DFT results

crystal	symmetry	case	method	remark	result	experiment
nevskite (BiSe)	-	-	rVV10	-	average volume per atom 31 Å³ per atom	BiSe (Fm-3m): volume = 26.87 Å³/atom (diffraction)
TaRuCu2	Pmmn	-	DFT-PBEsol	-	average DOS within approximately ±0.2 eV of the Fermi level 0.650 states/eV per atom	-
tetragonal CsRbBrI	P4/mmm, No. 123	-2% [100] uniaxial strain	PET-OMAD-S (machine-learned potential)	-	E_strained − E_unstrained 0.602 meV per atom; uniaxial stress (+ tensile, − compressive) -0.175 GPa	-
Sc4PdCu2Ga	R-3m	-	DFT-r2SCAN	-	cell length a 4.642 Å; c-axis lattice parameter 22.80 Å; density ρ 5.656 g/cm3; avg. NN distance rNN 2.823 Å; minimum first-shell coordination distance d_min of Cu 2.812 Å; distance from copper to the furthest atom in its first coordination sphere 3.322 Å	-
tetragonal VIr4Fe3	I4/mmm, No. 139	-	BLYP	not the ground state	average DOS within approximately ±0.2 eV of the Fermi level 1.115 states/eV per atom; spin polarization near the Fermi level -17.32 %; largest single-site spin moment (m_max) 2.503 Bohr magnetons	-
trigonal Rh4NiCu	P3m1, No. 156	-1.6% [0001] uniaxial strain	DFT-r2SCAN	-	average DOS within approximately ±0.2 eV of the Fermi level 1.100 states/eV per atom; spin polarization near the Fermi level -13.93 %; largest single-site spin moment (m_max) 1.020 Bohr magnetons	-
3R-CuCNS	-	-1.6% [11-20] uniaxial strain	DFT-HSE06	-	average lateral strain 0.324 %	-
GeBr3	R-3	-	DFT (LDA)	-	calculated Eg 2.4 eV	-
monoclinic ScSb3Se4Te2	Cm, No. 8	-	PET-OMat-S+D3(BJ) (machine-learned potential)	-	K0 35 GPa	-
orthorhombic TaTi2Cr4Mo	Pmmm, No. 47	-	LAK	doubtful: it includes the strain energy of another functional's geometry	E_f 0.5 eV per atom	-
tetragonal MgCd6ZnS8	P-42m, No. 111	-	DFT-HSE06	-	calculated lowest direct bandgap 2.517 eV	-
monoclinic ordered Hf0.25Zr0.75Se3	Cm, No. 8	uniaxial ε_[010] = +3%, ε⊥ = 0	r²SCAN+D3(BJ)	-	directional harmonic mean hole mass ⟨1/mh*⟩⁻¹ 0.642 mₑ; E_strained − E_unstrained 8.544 meV per atom; uniaxial stress (+ tensile, − compressive) 3.708 GPa	-
tetragonal Hf2Fe2Ir2TlGa	P-4m2, No. 115	-	PET-OMat-S (machine-learned potential)	-	average volume per atom 16 Å³ per atom	-
rhombohedral Mg2Zn3S2Te3	R3m, No. 160	-	DFT-r2SCAN	-	CBM effective mass 0.23 mₑ	-
monoclinic SiO2	Cc, No. 9	-0.75% isotropic strain within the (001) plane	DFT-HSE06	-	cell length a 5.061 Å; cell length b 8.711 Å; c-axis lattice parameter 8.393 Å; density ρ 2.158 g/cm3; avg. NN distance rNN 1.605 Å; minimum first-shell coordination distance d_min of O 1.602 Å	SiO2 (Cc): a = 18.54, b = 4.99, c = 23.83 Å (X-ray diffraction, on the paper's own axes); unstrained SiO2 (tridymite, Cc): density = 2.3 g/cm³
W2MoSiC4	P3m1	-1% biaxial strain in the (0001) plane	PET-OMat-S (machine-learned potential)	-	E_strained − E_unstrained 2.264 meV per atom; mean in-plane normal stress in the tension-positive convention -3.018 GPa	-
Ag5PdAl	P1	-	DFT (LDA)	-	average DOS within approximately ±0.2 eV of the Fermi level 0.311 states/eV per atom	-
monoclinic YS2	C2/m, No. 12	-	MACE-MPA-0 (machine-learned potential)	-	average volume per atom 23 Å³ per atom	-
tetragonal Pb2MnNSb	P4/mmm, No. 123	-	SCAN	not the ground state	average volume per atom 23 Å³ per atom	-
orthorhombic AlGaS2Se	Cmc21, No. 36	+1.6% isotropic strain within the (010) plane	r²SCAN+D3(BJ)	-	directional harmonic mean hole mass ⟨1/mh*⟩⁻¹ 0.684 mₑ; E_strained − E_unstrained 5.331 meV per atom; mean in-plane normal stress in the tension-positive convention 2.637 GPa	-
NiAs-type CrS	-	constrained to the NbS lattice	PBEsol+DMFT	-	largest screened d-shell local moment in the paramagnetic phase 3.762 Bohr magnetons; max. d-shell μ_inst 3.929 Bohr magnetons	-
rhombohedral Ag5NiSn2	R3m, No. 160	-	PET-OMat-S (machine-learned potential)	-	average volume per atom 18 Å³ per atom	-
rhombohedral InGaB5Sb7	R3m, No. 160	-	DFT-HSE06	-	calculated Eg 0.0 eV	-
cubic TiV2Mn	Fm-3m, No. 225	-	DFT-PBEsol	-	minimum optical phonon frequency ω_min at the Γ point (imaginary modes negative) 233.7 cm⁻¹	-
cubic Li9NS3	Pm-3m, No. 221	-	DFT-PBEsol	-	strong-absorption onset (α = 10 μm⁻¹) 3.942 eV; 589 nm reflectivity 16.35 %; index of refraction n for 589 nm light 2.358; extinction coefficient at 589 nm 0.000; index of refraction n for 193 nm light 2.233; extinction coefficient at 193 nm 1.764	-
trigonal Y3PSb2	P-3m1, No. 164	-0.75% isotropic strain within the (0001) plane	rev-vdW-DF2	-	calculated Eg 0.0 eV	-
hexagonal Mo2In2C	P63/mmc, No. 194	-	DFT-r2SCAN	-	average volume per atom 17 Å³ per atom	-
hexagonal Ti3Pd13	P-6m2, No. 187	-	MACE-MPA-0 (machine-learned potential)	-	average volume per atom 15 Å³ per atom	-
tetragonal BaPbO2	P4/mmm, No. 123	-	MACE-MPA-0 (machine-learned potential)	without LO-TO splitting	maximum zone-center phonon frequency (no LO-TO splitting) 256 cm⁻¹	-
tetragonal ordered Hf0.75Ti0.25O2	P-4m2, No. 115	-	optB88-vdW	doubtful: it includes the strain energy of another functional's geometry	E_f -3.7 eV per atom	-
rhombohedral BiPTe3	R3m, No. 160	-	rVV10	doubtful: the gap is so narrow that the bands may be crossed or inverted	calculated lowest direct bandgap 0.154 eV	-
monoclinic CuAgSbO3	Pc, No. 7	P = 10 GPa	DFT-PBEsol	-	average volume per atom 12 Å³ per atom	-